Computed values

Calculations on an iridium-on-tungsten substitution in D019 Co₃W (substitution level 1/6) with LDA yield a density of states within about 0.4 eV of the Fermi level of 1.092 states/eV per atom, a spin polarisation near the Fermi level of -0.08 %, a net spin moment of the cell of 5.258 μB and a largest spin moment on one atom of 0.358 μB.
Calculations on a (112̄0)-oriented surface of trigonal Ga₂MnMo₃C₂ (P3m1, No. 156) (7.5 Å thin film) with SOGGA (remark: doubtful) yield a work function of 4.13 eV.
Calculations on a (110)-oriented surface of tetragonal Ir₂MnHf₃ (P4/mmm, No. 123) (6.9 Å thin film) with HSE03 yield a density of states within about 0.2 eV of the Fermi level of 0.398 states/eV per atom, a spin polarisation near the Fermi level of -2.34 % and a largest spin moment on one atom of 4.319 μB.
Calculations on a neutral Ni vacancy in Mo2CoNi (P4/mmm) (32-atom cell, from the pure elements) with PBEsol yield a formation energy of 2.44 eV.
Calculations on a manganese-on-copper substitution in hexagonal Cu₃Au (P6₃/mmc, No. 194) (substitution level 1/18) with HSE06 yield a spin polarisation near the Fermi level of -2.42 %, a net spin moment of the cell of 4.447 μB and a largest spin moment on one atom of 4.432 μB.
Calculations on S substituting for Te (next to 3 Sb) in a sheet of ScSbSe2Te (1 in 6) with PBEsol yield a substitution energy of -0.34 eV.
Calculations on a (0001)-oriented surface of hexagonal YH₃O₃ (P6₃/m, No. 176) (5.2 Å thin film) with r2SCAN yield a surface energy of 0.83 J/m².
Calculations on a (110) film of BaCd (about 9 Å thick, with Sr for the outermost Ba) with LDA yield a work function of 3.09 eV.
In the lab, CdTe (P63mc) shows a band gap of 1.47 eV (film, UV-Vis absorption). With MVS, we obtain for wurtzite cadmium telluride (P6₃mc, No. 186) a calculated band gap of 2.36 eV.
With PET-OMAD-S (machine-learned potential), we obtain for a neutral La vacancy (site 1 of 2) in La8Sn5Te (I-4) (28-atom cell, from the pure elements) a formation energy of 1.94 eV.
Calculations on a (100)-oriented surface of tetragonal BiCoLa₃ (I4/mcm, No. 140) (14.9 Å thin film) with HSE06 yield a calculated band gap of 0.00 eV.
Measurements on undoped AgCd2GaSe4 (Pmn21) find a band gap of 1.7 eV (293 K, optical absorption edge). With PBEsol, we obtain for a neutral Se vacancy (site 2 of 3) in wurtz-stannite AgCd2GaSe4 (Pmn21) (32-atom cell) a calculated widest gap near the Fermi level of 0.856 eV and a calculated gap between filled and empty levels of 0.856 eV.
Calculations on a (101̄0)-oriented surface of hexagonal Sn₃Ni₂IrLa₃ (P6̄2m, No. 189) (19.2 Å thin film) with MACE-MPA-0 (machine-learned potential) yield a surface energy of 1.01 J/m².
With HSE06, we obtain for a (110)-oriented surface of monoclinic Zn₂Mg₃Sr₄ (C2/m, No. 12) (17.0 Å thin film) a work function of 2.60 eV.
Calculations on a neutral copper-on-sulfur antisite in orthorhombic HgCuSI (Pna2₁, No. 33) (supercell size: 32 atoms) with r²SCAN+D4 yield a net spin moment of the cell of 1 μB and a largest spin moment on one atom of 0.095 μB.
Calculations on a (010)-oriented surface of monoclinic Al₆CuNiPt₂ (Cm, No. 8) (8.3 Å thin film) with r²SCAN+rVV10 yield a work function of 4.82 eV.
Calculations on orthorhombic InPt₂Ba₅ (Fmmm, No. 69) with PBEsol yield a density of states within about 0.4 eV of the Fermi level of 0.767 states/eV per atom.
Calculations on a zinc-on-gallium substitution in monoclinic GaLa₂N₃ (C2/c, No. 15) (substitution level 1/4) with r2SCAN yield a calculated widest gap near the Fermi level of 1.795 eV and a calculated gap between filled and empty levels of 0.059 eV.
With HSE06, we obtain for a neutral germanium monovacancy (site 1 of 3) in tetragonal Pt₃NbCa₂Ge₄ (P4̄m2, No. 115) (30-atom simulation cell, with respect to the elemental phases) (remark: doubtful: it includes the strain energy of another functional's geometry) a formation energy of 1.08 eV.
With HISS, we obtain for an aluminum-on-tin substitution in monoclinic SnGe₄ (C2/m, No. 12) (substitution level 1/6) a density of states within about 0.4 eV of the Fermi level of 0.051 states/eV per atom.
With evGW0@r²SCAN, we obtain for HfTi3O8 (Cm) a calculated widest gap near the Fermi level of 4.446 eV and a calculated gap between filled and empty levels of 4.446 eV.
With HSE06, we obtain for a (100)-oriented surface of tetragonal PtCoZr₄ (I422, No. 97) (6.5 Å thin film) (remark: doubtful: it includes the strain energy of another functional's geometry) a surface energy of 1.89 J/m².
Calculations on Hf2Au3 (P4/nmm) with PBEsol yield a lowest optical phonon at the zone centre (negative if imaginary) of 43.91 cm⁻¹.
Calculations on O substituting for S (site 1 of 3) in Cu2CdSiS4 (Pmn21) (1 in 16) with r2SCAN yield a lattice constant a of 7.584 Å, a lattice constant b of 6.484 Å, a lattice constant c of 6.203 Å, a mean distance from the doped site to its 4 nearest neighbours of 2.511 Å and a change in volume per atom of -0.231 %.